monoclinic F2I2O6Sn in P21, no. 4 | r2SCAN+SOC | theoretical electronic band gap 4.04 eV [measured: band gap = 4.08 eV]
CaMgY2 in P4/mmm, (110) surface, 7.9 Å film | HSE06 | theoretical electronic band gap 0.00 eV
tetragonal AuIn4Pd in P4/mmm, no. 123, (1 0 1) slab, film 11.1 angstroms in thickness | PBEsol | theoretical electronic band gap 0.00 eV
hexagonal sodium diselenide in P63/mmc, no. 194, (11-20) slab, film 7.0 angstroms in thickness | HSE06 | theoretical electronic band gap 1.63 eV
Ca2W2N5 in C2/m, (001) surface, 17.1 Å film | optB88-vdW | theoretical electronic band gap 0.00 eV
monoclinic AuCu3Ga4Sc4 in Pm, no. 6 | LDA | theoretical electronic band gap 0.00 eV
YbCuAs2 in P4/nmm, (100) surface, 5.8 Å film | HSEsol | theoretical electronic band gap 0.00 eV
rhombohedral nickel trifluoride in R-3, no. 148, (11-20) slab, film 12.0 angstroms in thickness | HSE06 (remark: doubtful: the result may owe much to the strain of another method's geometry) | theoretical electronic band gap 1.14 eV